crystal, space group, case, theory, remark, result, lab value
Ca2Cu6P5, "I4/mmm, No. 139", "-2.4% biaxial strain parallel to (001), zero out-of-plane strain", CHGNet 0.3.0 (machine-learned potential), -, "energy relative to the unstrained cell 11.01 meV/atom; mean in-plane stress, positive in tension -5.023 GPa", -
CsCl-type FeSi, -, -, DFT-HSE06, doubtful: it includes the strain energy of another functional's geometry, energy of formation 0.01 eV/atom, "FeSi (P213): formation enthalpy = -76.9 kJ/mol, or -0.399 eV/atom (298 K)"
A7 P, "R-3m, No. 166", -, rev-vdW-DF2, -, volume 16.1 Å³/atom, "P (Cmce): volume = 19.03 Å³/atom (293 K, diffraction)"
MgLiCuGeSTe3, P1, -, GW (G0W0 from r2SCAN), -, onset of strong absorption (10 per μm) 2.016 eV; reflectance at 589 nm 31.10 %; refractive index at 589 nm 3.391; extinction coefficient at 589 nm 0.635; refractive index at 193 nm 2.347; extinction coefficient at 193 nm 1.897, -
W6Mo3Cr3C7N5, "P1, No. 1", -, MACE-MPA-0 (machine-learned potential), -, volume 9.8 Å³/atom, -
Li2CdIn, F-43m, -, DFT-PBEsol, -, bulk modulus 42 GPa, -
Li2Pt2Ga, "Immm, No. 71", -, PET-MAD-S 1.6 (machine-learned potential), -, energy of formation -0.65 eV/atom, -
PdAg2Sn4, "C2/m, No. 12", -, rev-vdW-DF2, -, energy of formation -0.06 eV/atom, -
Ca3SbBrCl2, "P4/mmm, No. 123", -, DFT-r2SCAN, -, hole mass (harmonic mean over directions) 0.390 m_e; shear modulus (Hill average) 22.77 GPa; Young's modulus (Hill average) 55.98 GPa; elastic constant C11 80.67 GPa; elastic constant C12 10.13 GPa, -
CuCd2GaS4, Pmn21, on the lattice of CuCd2GaSe4, GW (G0W0 from r2SCAN), -, calculated smallest direct gap 0.947 eV; median energy of the optical transitions 5.518 eV, -
TiRu6Si5, "Cmmm, No. 65", -, DFT-PBEsol, -, elastic Debye temperature 523.1 K, -
ErCu2As2, "P-3m1, No. 164", -, DFT-PBEsol, -, density of states within about 0.2 eV of the Fermi level 1.481 states/eV per atom; spin polarisation near the Fermi level -65.40 %; largest spin moment on one atom 2.602 μB, -
Cr3Nb7, "C2/m, No. 12", -, DFT-PBEsol, without LO-TO splitting, top optical phonon 262 cm-1, -
La2LuNi9, "R-3m, No. 166", -, SOGGA, -, density of states within about 0.4 eV of the Fermi level 1.012 states/eV per atom, -
C8H9N3O2Se2, "P-1, No. 2", -, BEEF-vdW, -, energy of formation -0.01 eV/atom, -
ordered Cd0.75Hg0.25S, "Amm2, No. 38", +1.5% equibiaxial strain in (010), DFT (LDA), -, "hole mass (harmonic mean over directions) 0.306 m_e; energy relative to the unstrained cell 2.776 meV/atom; mean in-plane stress, positive in tension 1.190 GPa", -
Ba2SrPbS4, P2/m, -, SCAN+rVV10, -, volume 29.6 Å³/atom, -
Mg6TiO8, Fm-3m, -, DFT-PBEsol, -, volume 10.0 Å³/atom, -
Hf2Ir2Co2InGa, "P-4m2, No. 115", -, PET-OMat-S (machine-learned potential), -, shear modulus (Hill average) 62.44 GPa; Young's modulus (Hill average) 166.1 GPa; elastic constant C11 277.3 GPa; elastic constant C12 98.01 GPa; elastic constant C13 123.5 GPa; elastic constant C33 220.1 GPa, -
As3N5, "C2/c, No. 15", at 15 GPa, DFT-PBEsol, -, mean electron mass 0.29 m_e, -
TiNb11, "Immm, No. 71", -, MACE-MPA-0 (machine-learned potential), without LO-TO splitting, top optical phonon 203 cm-1, -
VBr2Cl, "Ama2, No. 40", -, DFT (LDA), -, net moment 0.39 μB/atom, -
Ru3PtNi2, "Pmma, No. 51", -, DFT-PBEsol, -, density of states within about 0.4 eV of the Fermi level 1.449 states/eV per atom, -
Sr6Pt2Au, "P-31m, No. 162", +2.4% equibiaxial strain in (0001), MS-PBEl, -, "energy relative to the unstrained cell 5.836 meV/atom; mean in-plane stress, positive in tension 0.960 GPa", -
CrMnPt6, "P4/mmm, No. 123", -, DFT-PBEsol, -, calculated band gap 0.00 eV, -
GeAs2Te4, "R-3m, No. 166", -2% axial strain in the [11-20] direction, EV93, doubtful: the gap is so narrow that the bands may be crossed or inverted, calculated smallest direct gap 0.258 eV, -
1T-TiSe2, "P-3m1, No. 164", +0.75% axial strain in the [1-100] direction, r2SCAN+D3(BJ), -, mean transverse strain -0.182 %, -
Rb2CaZn2S4, "C2/m, No. 12", -, DFT-r2SCAN, -, lowest optical phonon at the zone centre (negative if imaginary) 58.61 cm⁻¹, -
Y5NiSe4, "I4/m, No. 87", -, DFT (LDA), doubtful: it includes the strain energy of another functional's geometry, energy of formation -1.58 eV/atom, -
MnCoAl, I4mm, -, DFT-r2SCAN, doubtful: it relaxed to a cell whose proportions differ from the given one's by over 8%, energy of formation -0.38 eV/atom, -
BeMgHgSe3, "Cm, No. 8", -, MACE-MPA-0 (machine-learned potential), -, bulk modulus 53 GPa, -
AlIrLi2, "I4/mmm, No. 139", -, SG4, -, energy of formation -0.25 eV/atom, -